Computed values

KNaLiSb (R3m) | PET-OMat-S (machine-learned potential) | volume 33.5 Å³/atom
CsGaPH (P3m1) | PET-OMat-S (machine-learned potential) | volume 23.9 Å³/atom
InGa3NAs3 (Pm) | OFR2 | volume 20.4 Å³/atom
Cs3Ag3Sb2 (R-3m) | PET-OMat-S (machine-learned potential) | volume 39.4 Å³/atom
Sr2Zn4AlGaGe2 (Amm2) | r2SCAN | volume 20.2 Å³/atom
rock-salt TiN (Fm-3m), -1.2% biaxial strain in the (111) plane | MEAM (force field) | volume 9.4 Å³/atom [experiment: unstrained TiN (Fm-3m): volume 9.49 Å³/atom (diffraction)]
Mg3GaN (Pm-3m) | r2SCAN | volume 15.4 Å³/atom
Ag2Al2SSe3 (C2), +1.2% strain applied along the [100] axis | r2SCAN+rVV10 | volume 23.3 Å³/atom
Hg2SeTe (P3m1), +2.25% uniaxial strain along [1-100] | Stillinger-Weber (force field) | volume 31.1 Å³/atom
Ba2NBr (R-3m) | LDA | volume 27.2 Å³/atom
MgNi2In (P6_3/mmc) | OFR2 | volume 14.8 Å³/atom
MgZnO2 (Cmmm), P = 4.5 GPa | PET-MAD-S 1.6 (machine-learned potential) | volume 11.9 Å³/atom
Sr2GaNbO6 (I4/m) | HSE06 | volume 12.2 Å³/atom
Y2ScInN4 (Pmmm) | PBEsol | volume 13.2 Å³/atom
ScMnFe2Co2 (Imm2) | r2SCAN+rVV10 | volume 13.3 Å³/atom
MnIr2Ga (Fm-3m) | HSE06 | volume 13.9 Å³/atom
Zn2Al (Cmmm) | HSE06 | volume 15.8 Å³/atom
IrCu (I4_1/amd) | r2SCAN | volume 13.0 Å³/atom
Cd5Se3Te2 (R3m) | MACE-MPA-0 (machine-learned potential) | volume 32.8 Å³/atom
Zr2VAl3 (R-3m), +1.2% strain applied along the [0001] axis | HSE12s | volume 18.1 Å³/atom
CoGa (P2_13) | PET-OMat-S (machine-learned potential) | volume 12.5 Å³/atom [experiment: CoGa (Pm-3m): volume 11.92 Å³/atom (diffraction)]
PtAlSi (F-43m) | PET-MAD-S 1.6 (machine-learned potential) | volume 16.4 Å³/atom
SnTe2 (P-3m1) | rVV10 | volume 32.9 Å³/atom
Cs3CdH5 (I4/mcm) | r2SCAN | volume 24.8 Å³/atom
D022 HfAl3 (I4/mmm) | r2SCAN+rVV10 | volume 16.9 Å³/atom
PbGe4C (P3m1) | LDA | volume 19.5 Å³/atom
La6LuScO2 (Fm-3m), +1% biaxial strain in the (001) plane | r2SCAN | volume 27.6 Å³/atom
Pb3CdTe4 (C2/m) | LDA | volume 30.7 Å³/atom
PdAu3 (Imm2) | PET-MAD-S 1.6 (machine-learned potential) | volume 17.1 Å³/atom
delafossite CuInO2, -1.5% strain applied along the [11-20] axis | HSE06 | volume 13.6 Å³/atom [experiment: unstrained CuInO2 (R-3m): volume 13.60 Å³/atom (diffraction)]
YRhSi (P4/nmm) | LDA | volume 17.9 Å³/atom
LaOBr (P4/nmm) | r2SCAN | volume 21.9 Å³/atom [experiment: volume 21.31 Å³/atom (diffraction)]